With HSE06 hybrid DFT, we obtain for Ag3Ge in Pm-3m a cell volume per atom of 17.7 Å³ per atom.
Calculations on ordered Y3Sn0.5Ge0.5C in Fm-3m with HISS yield a cell volume per atom of 22.7 Å³ per atom.
With r²SCAN+SOC, we obtain for LaSc2InN in P4/mmm a cell volume per atom of 21.2 Å³ per atom.
With HSE06 hybrid DFT, we obtain for Hf2CN4 in P-3m1 (uniaxially strained by +2% along [0001]) a cell volume per atom of 12.3 Å³ per atom.
Calculations on MoO3 in P6_322 with DFT (PBEsol) yield a cell volume per atom of 11.8 Å³ per atom. When MoO3 (Pnma) is measured, the volume is 12.69 Å³/atom (diffraction).
Calculations on SnSeTe in P-3m1 (+1.5% isotropic strain within the (0001) plane) with rVV10 yield a cell volume per atom of 29.5 Å³ per atom.
Calculations on ordered KLiSe0.25S0.25Te0.5 in I4mm with HSE06 hybrid DFT yield a cell volume per atom of 26.5 Å³ per atom.
With r2SCAN meta-GGA, we obtain for TiRu7 in Fm-3m a cell volume per atom of 13.7 Å³ per atom.
With r2SCAN meta-GGA, we obtain for Ca3SiO in Imma a cell volume per atom of 20.9 Å³ per atom. Measurements on Ca3SiO (Pnma) find a volume of 20.98 Å³/atom (diffraction).
With DFT-LDA, we obtain for Be4CdTe5 in I-4m2 a cell volume per atom of 23.7 Å³ per atom.
With HSE06+D3(BJ), we obtain for Ti2PSe2 in C2/m a cell volume per atom of 17.6 Å³ per atom.
With r²SCAN+rVV10, we obtain for Sn2AsPS6 in R3 a cell volume per atom of 24.9 Å³ per atom.
With r2SCAN meta-GGA, we obtain for YSc3As3S in Amm2 a cell volume per atom of 20.8 Å³ per atom.
Calculations on PbSiCSn in P3m1 with HSE06 hybrid DFT yield a cell volume per atom of 22.0 Å³ per atom.
Calculations on BaScAs in P4/nmm with r2SCAN meta-GGA yield a cell volume per atom of 33.9 Å³ per atom.
Calculations on CaO in P6_3/mmc (+0.75% isotropic strain within the (0001) plane) with DFT (PBEsol) yield a cell volume per atom of 13.7 Å³ per atom. Experimentally, unstrained CaO (Fm-3m) has a volume of 13.97 Å³/atom (293 K, diffraction).
Calculations on K2HfF4BrCl in Cm (P = 1.5 GPa) with BLYP yield a cell volume per atom of 22.0 Å³ per atom.
With SevenNet-l3i5 (machine-learned potential), we obtain for ZrNi2Si2 in I4/mmm (+2.4% isotropic strain within the (001) plane) a cell volume per atom of 14.1 Å³ per atom. Experiment gives unstrained ZrNi2Si2 (I4/mmm) a volume of 13.61 Å³/atom (diffraction).
With SevenNet-0+D3(BJ) (machine-learned potential), we obtain for ScGeTe3 in P-31m a cell volume per atom of 29.0 Å³ per atom.
With DFT (PBEsol), we obtain for Ru3Ir in P-6m2 a cell volume per atom of 13.5 Å³ per atom.
With r²SCAN+D4, we obtain for gahnite (ZnAl2O4) a cell volume per atom of 9.3 Å³ per atom. As measured, ZnAl2O4 (Fd-3m) has a volume of 9.44 Å³/atom (diffraction).
Calculations on zinc-blende InP in F-43m (-1% biaxial strain in the (110) plane) with DFT-LDA yield a cell volume per atom of 24.6 Å³ per atom. Measurements on unstrained InP (F-43m) find a volume of 25.41 Å³/atom (diffraction).
With AM05, we obtain for HfWCu in P4/nmm a cell volume per atom of 15.8 Å³ per atom.
With r²SCAN+SOC, we obtain for BaPd2Sn2 in C2/m a cell volume per atom of 25.3 Å³ per atom.